{"compound": "C38-type MnAlGe", "system": "substitutional Sn on the Ge site (SnGe), 1 in 8", "method": "DFT-LDA", "mean density of states in a window of roughly ±0.4 eV centred on EF [states/eV per atom]": 0.467, "spin polarisation of the electronic states near the Fermi level [%]": 5.06, "total spin magnetic moment of the cell [μ_B]": 18.02, "highest spin magnetic moment among all atomic sites [μ_B]": 2.509}
{"compound": "BaRh2Ge2", "space_group": "I4/mmm", "system": "(101) surface, 11.8 Å film", "method": "DFT (PBEsol)", "surface energy σ [J/m2]": 1.36}
{"compound": "fergusonite YNbO4", "system": "substitutional Gd on the Nb site (GdNb), 1 in 4", "method": "HSE06 hybrid DFT", "remark": "doubtful: it includes the strain energy of another functional's geometry", "energy of substitution [eV]": 4.30}
{"compound": "W2S5O", "space_group": "I4/mmm", "method": "TPSS", "remark": "doubtful: it includes the strain energy of another functional's geometry", "ΔEf [eV per atom]": -0.25}
{"compound": "Fe2Co3Ir7", "space_group": "Cmmm", "method": "AM05", "remark": "doubtful: it includes the strain energy of another functional's geometry", "energy relative to the composition-weighted average of Fe5Ir7 and Co5Ir7 in their Cmmm forms [meV per atom]": -13.24}
{"compound": "Na2CdGe2S6", "space_group": "Cc", "system": "substitutional Mg on the Cd site (MgCd), 1 in 4", "method": "HSE06 hybrid DFT", "calculated largest Eg near the Fermi energy [eV]": 3.540, "calculated occupied-unoccupied gap [eV]": 3.540}
{"compound": "(100)-oriented UPAs surface", "space_group": "P4/nmm", "system": "3.8 Å film", "method": "r2SCAN meta-GGA", "magnetic moment [μ_B/atom]": 0.00}
{"compound": "CeCu2Si2", "system": "(100) film, about 8 Å thick, with Nd for the outermost Ce", "method": "DFT (PBEsol)", "mean density of states in a window of roughly ±0.2 eV centred on EF [states/eV per atom]": 1.512, "spin polarisation of the electronic states near the Fermi level [%]": 48.70, "highest spin magnetic moment among all atomic sites [μ_B]": 3.400}
{"compound": "TiCr2", "space_group": "Fd-3m", "system": "Sc substituting for Ti, 1 in 8", "method": "rev-vdW-DF2", "mean density of states in a window of roughly ±0.4 eV centred on EF [states/eV per atom]": 0.782}
{"compound": "La4InGa2", "space_group": "R-3m", "system": "(10-11) surface, 4.5 Å film", "method": "DFT (PBEsol)", "calculated band gap Eg [eV]": 0.00}
{"compound": "(010)-oriented PdCu4 surface", "space_group": "C2/m", "system": "5.5 Å film", "method": "HSE06 hybrid DFT", "remark": "doubtful: it includes the strain energy of another functional's geometry", "surface energy σ [J/m2]": 1.42}
{"compound": "IrCoGa2", "space_group": "P4/mmm", "method": "PET-OMat-S (machine-learned potential)", "frequency of the lowest Γ-point optical mode (negative values denote imaginary frequencies) [cm^-1]": 99.76}
{"compound": "(100)-oriented RuIr2Co surface", "space_group": "I4/mmm", "system": "5.6 Å film", "method": "DFT (PBEsol)", "remark": "doubtful", "vacuum work function [eV]": 5.26}
{"compound": "Sr2Ir3O8", "space_group": "C2/m", "system": "substitutional N on the O site (NO) (site 3 of 3), 1 in 16", "method": "vdW-DF-cx", "remark": "doubtful: it includes the strain energy of another functional's geometry", "energy of substitution [eV]": 2.36}
{"compound": "Pt2OCl2", "space_group": "I4_1/amd", "method": "DFT (PBEsol)", "V/N [Å3/atom]": 20.4}
{"compound": "(001)-oriented AgNiO2 surface", "space_group": "C2/c", "system": "5.0 Å film", "method": "DFT (PBEsol)", "IP [eV]": 5.18}
{"compound": "(100)-oriented Hg2ZnS3 surface", "space_group": "Cmc2_1", "system": "18.1 Å film", "method": "rMS-RPBEl", "remark": "doubtful: it includes the strain energy of another functional's geometry", "surface energy σ [J/m2]": 0.04}
{"compound": "LaAlGe", "space_group": "P6_3/mmc", "method": "optB88-vdW", "mean density of states in a window of roughly ±0.4 eV centred on EF [states/eV per atom]": 0.369}
{"compound": "NaHCN2", "space_group": "Pbcm", "system": "neutral O interstitial defect (O_i), 40-atom cell", "method": "HSE06 hybrid DFT", "calculated largest Eg near the Fermi energy [eV]": 4.635, "calculated occupied-unoccupied gap [eV]": 4.635}
{"compound": "YAuAgAl", "space_group": "F-43m", "system": "neutral Y-on-Au antisite, 32-atom cell, from the pure elements", "method": "HSE06 hybrid DFT", "remark": "doubtful: it includes the strain energy of another functional's geometry", "energy of formation [eV]": 2.23}
{"compound": "Ca6Sn2NF", "space_group": "Fm-3m", "method": "BEEF-vdW", "onset of the high-absorption region (α ≥ 10/μm) [eV]": 0.974, "reflectivity R(λ = 589 nm) [%]": 40.99, "589 nm refractive index": 3.512, "extinction coefficient κ (λ = 589 nm)": 1.856, "193 nm refractive index": 0.909, "extinction coefficient κ (λ = 193 nm)": 1.410}
{"compound": "Ga7P2As4Sb", "space_group": "R3m", "system": "substitutional Pb on the Ga site (PbGa) (site 3 of 7), 1 in 21", "method": "r2SCAN meta-GGA", "energy of substitution [eV]": 2.08}
{"compound": "B3 BeS", "system": "substitutional Ge on the S site (GeS), 1 in 27", "method": "r2SCAN meta-GGA", "total spin magnetic moment of the cell [μ_B]": 2, "highest spin magnetic moment among all atomic sites [μ_B]": 0.463}
{"compound": "Sc2WRh9", "space_group": "P4/mmm", "system": "substitutional Mo on the W site (MoW), 1 in 4", "method": "r²SCAN+SOC", "mean density of states in a window of roughly ±0.4 eV centred on EF [states/eV per atom]": 0.824}
{"compound": "Cd9Hg6Te2Se13", "space_group": "Cm", "system": "far pair", "method": "HSE06 hybrid DFT", "calculated largest Eg near the Fermi energy [eV]": 0.727, "calculated occupied-unoccupied gap [eV]": 0.727, "pair interaction energy (negative = attractive) [eV]": -0.141}
{"compound": "RhPSe", "space_group": "P2_13", "method": "r2SCAN meta-GGA", "calculated minimum direct energy gap [eV]": 1.689}
{"compound": "TiGe3O8", "space_group": "P2/m", "system": "neutral Ti vacancy (VTi), 48-atom cell", "method": "HSE06 hybrid DFT", "calculated largest Eg near the Fermi energy [eV]": 2.199, "calculated occupied-unoccupied gap [eV]": 0.324, "total spin magnetic moment of the cell [μ_B]": 4, "highest spin magnetic moment among all atomic sites [μ_B]": 0.796}
{"compound": "SnPbSi4Ge6", "space_group": "C2", "method": "r2SCAN meta-GGA", "ρ_calc [g cm⁻³]": 5.082, "nearest-neighbor distance averaged over all atoms [Å]": 2.449, "lattice parameter a [Å]": 5.771, "cell parameter along the b axis [Å]": 17.21, "cell parameter along the c axis [Å]": 5.751, "β angle of the conventional unit cell [degrees]": 90.01}
{"compound": "Y2Hf2N3", "space_group": "C2/m", "system": "(001) surface, 5.5 Å film", "method": "DFT (PBEsol)", "surface energy σ [J/m2]": 1.95}
{"compound": "ordered Mg0.5Zn0.5O", "space_group": "P-42_1m", "system": "neutral O vacancy (VO) (next to 1 Mg and 3 Zn), 32-atom cell", "method": "DD-RSH-CAM", "calculated largest Eg near the Fermi energy [eV]": 4.131, "calculated occupied-unoccupied gap [eV]": 4.131, "observed": "Mg0.5Zn0.5O (alloy): band gap 4.5 eV (film)"}
{"compound": "LT-ZrMo2O8", "method": "r2SCAN meta-GGA", "V/N [Å3/atom]": 18.1, "observed": "volume 17.87 Å³/atom (diffraction)"}
{"compound": "Ca2GeS4", "space_group": "P2_1", "method": "evGW@r²SCAN", "calculated largest Eg near the Fermi energy [eV]": 4.647, "calculated occupied-unoccupied gap [eV]": 4.647}